Calculated properties

Calculations on Ca3Ga2O6 (I4/mmm) (uniaxial strain ε = -1% along [100]) with GGA-PBEsol yield a calculated minimum direct band gap of 2.470 eV. With HSE, we obtain for AgRhSe2 (R-3m) (on the lattice of NaRhSe2) a calculated minimum direct band gap of 1.275 eV. With GGA-PBEsol, we obtain for Ge6SnSi3C6 (Pm) a calculated minimum direct band gap of 0.361 eV. Calculations on Rb2SiSb2 (Ibam) ((010) biaxial strain, ε = -0.5%) with HSE yield a calculated minimum direct band gap of 1.432 eV, a strain energy per atom of 0.282 meV atom⁻¹ and a mean in-plane stress σ∥ (positive = tensile) of -0.230 GPa. With RS-DDH, we obtain for GaVO4 (P2/c) a calculated minimum direct band gap of 2.683 eV and a median of the optical transition energies of 5.949 eV. Calculations on carbon dioxide (CO2) (P4_2/mnm) with r2SCAN+D3(BJ) yield a calculated minimum direct band gap of 7.690 eV. With DFT-LDA, we obtain for Zn2Ga2S2Se3 (P-3m1) a calculated minimum direct band gap of 0.406 eV. Calculations on BaCr2O5 (Pmmn) (+4.5% strain along the [001] axis, no transverse cell relaxation) with r²SCAN yield a calculated minimum direct band gap of 1.016 eV. With HSE, we obtain for GeSiO4 (Fdd2) (+3% uniaxial strain along [001]) a calculated minimum direct band gap of 6.335 eV. Calculations on RbZn4As3 (P4/mmm) ((001) biaxial strain, ε = -0.5%) with HSE yield a calculated minimum direct band gap of 0.721 eV. Experiment gives unstrained RbZn4As3 (P4/mmm) a band gap of 0.58 eV (polycrystal, Arrhenius fit of intrinsic resistivity above 595 K). Calculations on Sr2LuBiO6 (C2/m) with HSE yield a calculated minimum direct band gap of 3.942 eV. With HSE06+D3, we obtain for CS2 (Pbcn) (at 1 GPa) a calculated minimum direct band gap of 3.764 eV and a hole conductivity effective mass (directional harmonic mean) of 1.020 m_0. With DD-r2SCANH, we obtain for tetragonal strontium hafnate (I4/mcm) (pressurized to 3 GPa) a calculated minimum direct band gap of 6.686 eV. Measurements on SrHfO3 (Pnma) find a band gap of 6.1 eV (film, spectroscopic ellipsometry). With DD-r2SCANH, we obtain for C4Br4S3 (P-1) (at 2 GPa) a calculated minimum direct band gap of 3.194 eV. With vdW-DF, we obtain for C26H12S8 (P-1) (at 1 GPa) a calculated minimum direct band gap of 1.292 eV. Calculations on Si5Ge4Sn (Imm2) with HSEsol yield a calculated minimum direct band gap of 0.531 eV. Calculations on magnesium tin nitride (MgSnN2) (R-3m) with B1WC yield a calculated minimum direct band gap of 3.499 eV. As measured, MgSnN2 (alloy, Fm-3m) has a band gap of 2.3 eV. Calculations on AgAl3In2Se8 (P-4) with mBJ yield a calculated minimum direct band gap of 1.753 eV. With HSE, we obtain for zirconium germanate (ZrGeO4) (P4/nbm) ((001) biaxial strain, ε = +2%) a calculated minimum direct band gap of 5.078 eV, a strain energy per atom of 11.32 meV atom⁻¹ and a mean in-plane stress σ∥ (positive = tensile) of 8.592 GPa. Calculations on HgCd6S7 (R3m) with HSE yield a calculated minimum direct band gap of 1.641 eV. With HSE03, we obtain for Li4Sr4As3P (Pm) a calculated minimum direct band gap of 1.600 eV. With sX-LDA, we obtain for Cs2NiBrCl5 (I4mm) (-1.2% biaxial strain in the (001) plane) a calculated minimum direct band gap of 1.608 eV. With r2SCAN0, we obtain for C13H16Ru (P-1) a calculated minimum direct band gap of 5.133 eV. Calculations on Ag2CdGeTe4 (I-42m) with HSEsol yield a calculated minimum direct band gap of 0.434 eV. With GGA-PBEsol, we obtain for AgCuIn2Te4 (I-4) (remark: doubtful: the gap is so narrow that the bands may be crossed or inverted) a calculated minimum direct band gap of 0.035 eV. With SCAN, we obtain for Ga4B3P7 (R3) a calculated minimum direct band gap of 2.390 eV. Calculations on C5H4N2O2 (P2_1/m) with HSE06+D3 yield a calculated minimum direct band gap of 4.429 eV. With HSE, we obtain for zinc pyroarsenate (Zn2As2O7) (P-1) a calculated minimum direct band gap of 4.364 eV and a median of the optical transition energies of 11.61 eV. With CAM-B3LYP, we obtain for cadmium hexafluorozirconate (CdZrF6) (P-31c) a calculated minimum direct band gap of 11.36 eV. With evGW0@PBEsol, we obtain for Ga3N2P (Cmc2_1) a calculated minimum direct band gap of 2.863 eV. Calculations on AgPbSeF (P4/nmm) with LC-ωPBE yield a calculated minimum direct band gap of 6.851 eV. Calculations on GaBSi4As2 (I-4) with HSE yield a calculated minimum direct band gap of 0.636 eV.